When LiO4Ti2 in No. 166 is calculated with r²SCAN+U (remark: the magnetic order is undecided), the maximum on-site magnetic moment is 0.40 μ_B and the modulus of the electron spin polarization P(EF) is 93 %.
When CoFeO2(OH)2 in Pm is calculated with r²SCAN, the bulk modulus B0 is 154 GPa.
We ran r²SCAN on BiF3 in P63/mmc and found that its calculated density is 8.57 g cm⁻³, its energy above the convex hull of competing phases is 40 meV per atom and its E_coh is 3.80 eV/atom. Experimentally, BiF3 (cubic, Fm-3m) has a density of 8.3 g/cm³ (298 K). Experimentally, BiF3 (phase not stated) has a cohesive energy of 3.47 eV per atom (heats of formation).
When Ag2InSc in No. 225 is calculated with PBE, the theoretical band-gap energy is 0.00 eV.
When Li5NbNi2O8 in No. 7 is calculated with r²SCAN, the mean atomic volume is 8.8 A^3/atom.
We ran r²SCAN+rVV10 on AgCl4Cs in No. 15 and found that its mean atomic volume is 29.2 A^3/atom.
When CoPTi in No. 62 is calculated with r²SCAN, the mean atomic volume is 12.0 A^3/atom.
We ran HSE06 on CaMg3Te4 in Pmn21 and found that its formation energy per atom is -1.17 eV/atom.
When As5Cs2Fe2Zn4 in No. 139 is calculated with r²SCAN, the mean atomic volume is 23.8 A^3/atom.
When CuPY in No. 194 is calculated with r²SCAN, the formation energy per atom is -1.13 eV/atom.
We ran r²SCAN on Al2MnNi in No. 139 and found that its mean atomic volume is 12.7 A^3/atom.
When As3Ca2CuZn2 in No. 194 is calculated with HSE06, the formation energy per atom is -0.84 eV/atom.
We ran r²SCAN+U on MnO(OH) (manganese(III) oxide hydroxide) in No. 43 and found that its mean atomic volume is 8.5 A^3/atom. In the lab, MnO(OH) (Pnma) shows a volume of 8.72 Å³/atom (diffraction).
We ran r²SCAN on AsCu3O8Zn in No. 166 and found that its maximum on-site magnetic moment is 0.97 μ_B, its magnetization is 0.00 T, its modulus of the electron spin polarization P(EF) is 0.0 % and its ferromagnetic stabilization energy relative to the lowest competing magnetic order is -18.6 meV per magnetic atom.
When EuH2S2 in No. 164 is calculated with r²SCAN+U, with Eu²⁺ and U = 5 eV, the bottom of the unoccupied 4f states (r2SCAN+U) is 11.2 eV and the position of the highest occupied 4f level (r2SCAN+U) is 0.8 eV.
When In2Se2S in R-3m is calculated with HSE06, the theoretical minimum direct energy gap is 1.31 eV.
We ran r²SCAN on CsO8P2Ta in No. 148 and found that its calculated density is 4.19 g cm⁻³, its energy above the convex hull of competing phases is -21 meV per atom and its E_coh is 5.86 eV/atom.
When Sm2Zn6Sb7 in R-3m is calculated with r²SCAN, the calculated density is 6.19 g cm⁻³ and the N(EF) is 0.158 per eV per atom.
We ran r²SCAN on AgOsO3 in C2/m and found that its maximum on-site magnetic moment is 1.14 μ_B and its magnetization is 0.00 T.
When Ba2YAlSe5 in P-1 is calculated with r²SCAN+rVV10, the total magnetic moment per atom is 0.00 Bohr magnetons per atom.
When AuC4Li3 in No. 12 is calculated with G0W0@r²SCAN, before the exciton, the theoretical G0W0 band gap without excitonic effects is 4.35 eV.
When Pb2HgCrO6 in P21/m is calculated with r²SCAN, the calculated density is 7.78 g cm⁻³, the energy above the convex hull of competing phases is 36 meV per atom and the E_coh is 4.06 eV/atom.
When AsCuMg in No. 63 is calculated with r²SCAN, the calculated density is 5.10 g cm⁻³, the energy above the convex hull of competing phases is 80 meV per atom, the E_coh is 3.19 eV/atom and the N(EF) is 0.30 per eV per atom.
When As3Cu2PtSr3 in No. 189 is calculated with r²SCAN+rVV10, the bulk modulus B0 is 72 GPa.
We ran r²SCAN+U on F5KV2 in No. 44 and found that its maximal altermagnetic spin-splitting energy is 0.06 eV, its average AM spin splitting is 0.006 eV and its stabilization energy of the best altermagnetic state over the best non-altermagnetic state is 3.9 meV per magnetic atom.
When CuHgO2 in No. 14 is calculated with r²SCAN, the mean atomic volume is 13.1 A^3/atom.
We ran r²SCAN on MgVH4 in P4/mmm and found that its calculated density is 3.02 g cm⁻³, its E_coh is 2.84 eV/atom and its N(EF) is 0.14 per eV per atom.
When AgBr6PdRb2 in No. 139 is calculated with HSEsol, the total magnetic moment per atom is 0.06 Bohr magnetons per atom.
When CsI3Sc in No. 194 is calculated with r²SCAN+rVV10 (remark: the crystal is unstable), the ΔE for I(s) release is 1.95 eV/atom.
When C2TaTi2 in No. 12 is calculated with r²SCAN, from the elastic constants, the polycrystalline P-wave velocity VP is 6.96 km/s, the S-wave velocity VS of the polycrystalline aggregate is 4.09 km/s and the Debye temperature (TD) derived from the elastic tensor is 582 K.
When Cl6NNa3 in No. 12 is calculated with r²SCAN, the formation energy per atom is -1.25 eV/atom.
When Br4In2OTi in No. 99 is calculated with r²SCAN, the formation energy per atom is -1.39 eV/atom.